When CrGa5Mn4Ag5Te15 [Cm] (temperature: 300) is calculated with r2SCAN (remark: without scattering by spins), the highest principal lattice thermal conductivity (LTC) at 300 K from an r2SCAN phonon BTE calculation is 1.14 W/(m K), the Tr(κL)/3 of the isotopically pure material at 300 K (BTE, r2SCAN functional) is 1.03 W/(m K), the phononic thermal conductivity κph parallel to the crystallographic a axis at 300 K from the BTE at the r2SCAN level is 0.94 W/(m K), the r2SCAN lattice thermal conductivity κL in the b direction at 300 K from the phonon Boltzmann equation is 1.05 W/(m K) and the lattice thermal conductivity along the c axis at 300 K (BTE, r2SCAN) is 1.11 W/(m K).
When Al2Si2O7 [P-1] (temperature: 300) is calculated with r2SCAN, the highest principal lattice thermal conductivity (LTC) at 300 K from an r2SCAN phonon BTE calculation is 27.23 W/(m K), the Tr(κL)/3 of the isotopically pure material at 300 K (BTE, r2SCAN functional) is 24.98 W/(m K), the four-phonon scattering rate of heat-carrying phonons normalized to their total rate at 300 K (Boltzmann equation, r2SCAN functional) is 8.7 %, the phonon mean free path at 50% cumulative lattice thermal conductivity at 300 K (BTE, r2SCAN) is 115.3 nm, the phononic thermal conductivity κph parallel to the crystallographic a axis at 300 K from the BTE at the r2SCAN level is 25.93 W/(m K) and the r2SCAN lattice thermal conductivity κL in the b direction at 300 K from the phonon Boltzmann equation is 22.83 W/(m K).
We ran r²SCAN+rVV10 on Mo3WSe8 [P-6m2] and found that its highest principal lattice thermal conductivity (LTC) at 300 K from an r2SCAN phonon BTE calculation is 49.96 W/(m K).
We ran r2SCAN on Sc3CoO6 [R-3] (temperature: 300) and found that its highest principal lattice thermal conductivity (LTC) at 300 K from an r2SCAN phonon BTE calculation is 20.84 W/(m K), its Tr(κL)/3 of the isotopically pure material at 300 K (BTE, r2SCAN functional) is 19.97 W/(m K), its four-phonon scattering rate of heat-carrying phonons normalized to their total rate at 300 K (Boltzmann equation, r2SCAN functional) is 2.3 %, its phonon mean free path at 50% cumulative lattice thermal conductivity at 300 K (BTE, r2SCAN) is 75.2 nm, its phononic thermal conductivity κph parallel to the crystallographic a axis at 300 K from the BTE at the r2SCAN level is 20.84 W/(m K) and its r2SCAN lattice thermal conductivity κL in the b direction at 300 K from the phonon Boltzmann equation is 20.84 W/(m K).
When MgTe [R-3m] (temperature: 300) is calculated with r²SCAN+rVV10, the highest principal lattice thermal conductivity (LTC) at 300 K from an r2SCAN phonon BTE calculation is 2.52 W/(m K), the Tr(κL)/3 of the isotopically pure material at 300 K (BTE, r2SCAN functional) is 2.40 W/(m K), the four-phonon scattering rate of heat-carrying phonons normalized to their total rate at 300 K (Boltzmann equation, r2SCAN functional) is 8.7 %, the phonon mean free path at 50% cumulative lattice thermal conductivity at 300 K (BTE, r2SCAN) is 17.6 nm, the phononic thermal conductivity κph parallel to the crystallographic a axis at 300 K from the BTE at the r2SCAN level is 2.31 W/(m K) and the r2SCAN lattice thermal conductivity κL in the b direction at 300 K from the phonon Boltzmann equation is 2.31 W/(m K).
We ran r²SCAN+rVV10 on Ag3CuSi2Te6 [P1] and found that its highest principal lattice thermal conductivity (LTC) at 300 K from an r2SCAN phonon BTE calculation is 0.60 W/(m K).
When Al2CdSiN4 [Cmc21] is calculated with r²SCAN+rVV10, the highest principal lattice thermal conductivity (LTC) at 300 K from an r2SCAN phonon BTE calculation is 64.70 W/(m K).
We ran r2SCAN on CuBe3BS5 [C2221] (temperature: 300) and found that its highest principal lattice thermal conductivity (LTC) at 300 K from an r2SCAN phonon BTE calculation is 20.76 W/(m K), its Tr(κL)/3 of the isotopically pure material at 300 K (BTE, r2SCAN functional) is 19.08 W/(m K), its four-phonon scattering rate of heat-carrying phonons normalized to their total rate at 300 K (Boltzmann equation, r2SCAN functional) is 6.4 %, its phonon mean free path at 50% cumulative lattice thermal conductivity at 300 K (BTE, r2SCAN) is 239.4 nm, its phononic thermal conductivity κph parallel to the crystallographic a axis at 300 K from the BTE at the r2SCAN level is 15.29 W/(m K) and its r2SCAN lattice thermal conductivity κL in the b direction at 300 K from the phonon Boltzmann equation is 20.09 W/(m K).
When Al3AgAs2Te2 [P-4m2] (temperature: 300) is calculated with r²SCAN+rVV10, the highest principal lattice thermal conductivity (LTC) at 300 K from an r2SCAN phonon BTE calculation is 3.65 W/(m K), the Tr(κL)/3 of the isotopically pure material at 300 K (BTE, r2SCAN functional) is 2.80 W/(m K), the four-phonon scattering rate of heat-carrying phonons normalized to their total rate at 300 K (Boltzmann equation, r2SCAN functional) is 22.4 %, the phonon mean free path at 50% cumulative lattice thermal conductivity at 300 K (BTE, r2SCAN) is 15.7 nm, the phononic thermal conductivity κph parallel to the crystallographic a axis at 300 K from the BTE at the r2SCAN level is 3.65 W/(m K) and the r2SCAN lattice thermal conductivity κL in the b direction at 300 K from the phonon Boltzmann equation is 3.65 W/(m K).
When AgHg2AlTe4 [Pc] (temperature: 300) is calculated with r²SCAN+rVV10, the highest principal lattice thermal conductivity (LTC) at 300 K from an r2SCAN phonon BTE calculation is 0.42 W/(m K), the Tr(κL)/3 of the isotopically pure material at 300 K (BTE, r2SCAN functional) is 0.38 W/(m K), the four-phonon scattering rate of heat-carrying phonons normalized to their total rate at 300 K (Boltzmann equation, r2SCAN functional) is 34.5 %, the phonon mean free path at 50% cumulative lattice thermal conductivity at 300 K (BTE, r2SCAN) is 17.2 nm, the phononic thermal conductivity κph parallel to the crystallographic a axis at 300 K from the BTE at the r2SCAN level is 0.41 W/(m K) and the r2SCAN lattice thermal conductivity κL in the b direction at 300 K from the phonon Boltzmann equation is 0.32 W/(m K).
We ran r2SCAN on AlMnSi [I4mm] and found that its highest principal lattice thermal conductivity (LTC) at 300 K from an r2SCAN phonon BTE calculation is 37.38 W/(m K).
We ran r2SCAN on spinel Co2MgO4 (temperature: 300, grain: 1000) and found that its highest principal lattice thermal conductivity (LTC) at 300 K from an r2SCAN phonon BTE calculation is 64.24 W/(m K), its Tr(κL)/3 of the isotopically pure material at 300 K (BTE, r2SCAN functional) is 65.01 W/(m K), its four-phonon scattering rate of heat-carrying phonons normalized to their total rate at 300 K (Boltzmann equation, r2SCAN functional) is 2.0 %, its phonon mean free path at 50% cumulative lattice thermal conductivity at 300 K (BTE, r2SCAN) is 197.4 nm, its phononic thermal conductivity κph parallel to the crystallographic a axis at 300 K from the BTE at the r2SCAN level is 64.24 W/(m K) and its r2SCAN lattice thermal conductivity κL in the b direction at 300 K from the phonon Boltzmann equation is 64.24 W/(m K).
We ran r2SCAN on WB3As5 [P63mc] (temperature: 300) and found that its highest principal lattice thermal conductivity (LTC) at 300 K from an r2SCAN phonon BTE calculation is 109.53 W/(m K), its Tr(κL)/3 of the isotopically pure material at 300 K (BTE, r2SCAN functional) is 84.95 W/(m K), its four-phonon scattering rate of heat-carrying phonons normalized to their total rate at 300 K (Boltzmann equation, r2SCAN functional) is 6.0 %, its phonon mean free path at 50% cumulative lattice thermal conductivity at 300 K (BTE, r2SCAN) is 203.5 nm, its phononic thermal conductivity κph parallel to the crystallographic a axis at 300 K from the BTE at the r2SCAN level is 109.53 W/(m K) and its r2SCAN lattice thermal conductivity κL in the b direction at 300 K from the phonon Boltzmann equation is 109.53 W/(m K).
We ran r2SCAN on ScGaO3 [R3m] (temperature: 300) and found that its highest principal lattice thermal conductivity (LTC) at 300 K from an r2SCAN phonon BTE calculation is 15.10 W/(m K), its Tr(κL)/3 of the isotopically pure material at 300 K (BTE, r2SCAN functional) is 13.95 W/(m K), its four-phonon scattering rate of heat-carrying phonons normalized to their total rate at 300 K (Boltzmann equation, r2SCAN functional) is 7.0 %, its phonon mean free path at 50% cumulative lattice thermal conductivity at 300 K (BTE, r2SCAN) is 50.1 nm, its phononic thermal conductivity κph parallel to the crystallographic a axis at 300 K from the BTE at the r2SCAN level is 15.10 W/(m K) and its r2SCAN lattice thermal conductivity κL in the b direction at 300 K from the phonon Boltzmann equation is 15.10 W/(m K).
When Bi2AsS2 [C2/m] is calculated with r²SCAN+rVV10, the highest principal lattice thermal conductivity (LTC) at 300 K from an r2SCAN phonon BTE calculation is 3.49 W/(m K).
When 2H-MoSe2 (temperature: 300) is calculated with r²SCAN+D4, the highest principal lattice thermal conductivity (LTC) at 300 K from an r2SCAN phonon BTE calculation is 52.54 W/(m K), the Tr(κL)/3 of the isotopically pure material at 300 K (BTE, r2SCAN functional) is 38.61 W/(m K), the four-phonon scattering rate of heat-carrying phonons normalized to their total rate at 300 K (Boltzmann equation, r2SCAN functional) is 3.0 %, the phonon mean free path at 50% cumulative lattice thermal conductivity at 300 K (BTE, r2SCAN) is 150.1 nm, the phononic thermal conductivity κph parallel to the crystallographic a axis at 300 K from the BTE at the r2SCAN level is 52.54 W/(m K) and the r2SCAN lattice thermal conductivity κL in the b direction at 300 K from the phonon Boltzmann equation is 52.54 W/(m K). Experimentally, MoSe2 (P63/mmc) has a thermal conductivity of 35 W/(m K) (in the basal plane, 295 K, time-domain thermoreflectance).